Calculated properties

- GaB4As5(1 0 0) surface (Imm2), thickness t = 5.2 Å: DFT (r2SCAN) mean distance to the nearest neighbour 2.091 Å, distance between the film's outermost nuclei 4.365 Å, shortest distance between two atoms 2.028 Å
- Zr3Si3N8 (R3), Ge substitutional on N (Ge_N) (next to 3 Zr), 1 out of 16: r2SCAN+rVV10 net spin moment of the cell 1 μB, largest spin moment on one atom 0.109 μB
- strontium dioxide (I4/mmm): DFT-PBEsol volume 14 Å³/atom; vs lab value: volume = 13.76 Å³/atom (diffraction)
- BiFr2F6(10-10) surface (P-3m1), thickness t = 11.4 Å: DFT (r2SCAN) work function 5.1 eV
- ordered Ge0.375Si0.625 (P-4m2), neutral Si-site vacancy (V_Si) (next to 2 Ge and 2 Si), supercell size: 32 atoms: hybrid DFT (HSE06) calculated gap between filled and empty levels 0.000 eV
- CdCuAgGeSe4 (I-4), Au substitutional on Cd (Au_Cd), 1 out of 4: DFT-PBEsol calculated gap between filled and empty levels 0.000 eV
- Cd6GdLa (P-6m2): HISS (remark: doubtful: it includes the strain energy of another functional's geometry) energy of mixing from GdCd3 and LaCd3 in the P63/mmc structure 7.526 meV/atom
- vanadium tetraphosphide, (001)-oriented film, roughly 8 angstroms thick: MGGAC work function 5.3 eV
- VMnRbCl6(11-20) surface (P312), thickness t = 9.5 Å: hybrid DFT (HSE06) largest spin moment on one atom 4.614 μB
- Y3Au2Zn3 (Cmcm): PET-OMAD-S (machine-learned potential) lowest optical phonon at the zone centre (negative if imaginary) 36.64 cm⁻¹
- M-type GdTaO4 (C2/c), La substituting for Gd, 1 in 4: SOGGA net spin moment of the cell 21 μB, largest spin moment on one atom 6.788 μB
- Al2InAs2Sb(1 0 0) surface (I-4m2), thickness t = 8.5 Å: HSE03 ionization energy 5.2 eV
- VMg2I6 (P-31m), nanosheet, 2L: HSE06+D3 net moment 0.3 μB/atom
- ScCsS2(11-20) surface (R3m), thickness t = 13.4 Å: MGGAC ionization energy 4.1 eV
- Be2SnPbSb4 (I-4): r2SCAN+D3(BJ) (remark: doubtful: it includes the strain energy of another functional's geometry) energy of formation 0.0 eV/atom
- Mo2ZrSe4Te2, neutral Mo-site vacancy (V_Mo) (next to 5 Se and 1 Te) in a sheet, supercell size: 27 atoms: DFT (r2SCAN) (remark: doubtful) work function 5.0 eV
- ordered Ga0.125Al0.875P (P-42m), neutral Al-site vacancy (V_Al) (site 3 of 4), 64-atom supercell, elemental reference states: PET-OMat-S (machine-learned potential) defect formation energy 5.0 eV
- HfCu2SeS2 (P21/m): hybrid DFT (HSE06) (remark: doubtful: it includes the strain energy of another functional's geometry) energy of mixing from Cu2HfS3 and Cu2HfSe3 in the P21/m structure 2.756 meV/atom
- ZrSiGe (Pm): hybrid DFT (HSE06) density of states within about 0.4 eV of the Fermi level 0.251 states/eV per atom, energy of mixing from ZrSi2 and ZrGe2 in the Cmcm structure 15.40 meV/atom
- HgAlBSnO6 (R3): DFT (r2SCAN) bulk modulus 110 GPa
- La3Rh9B2Ge (P-3m1), neutral B vacancy, 30-atom cell: DFT (r2SCAN) density of states within about 0.4 eV of the Fermi level 0.702 states/eV per atom
- AlCoIrHf (F-43m): HISS net moment 0.2 μB/atom
- Ag3SF2 (Immm), (010) surface, 7.3 Å film: hybrid DFT (HSE06) density of states within about 0.2 eV of the Fermi level 0.204 states/eV per atom
- AlGa4P3Sb2 (Cm): DFT-PBEsol volume 23 Å³/atom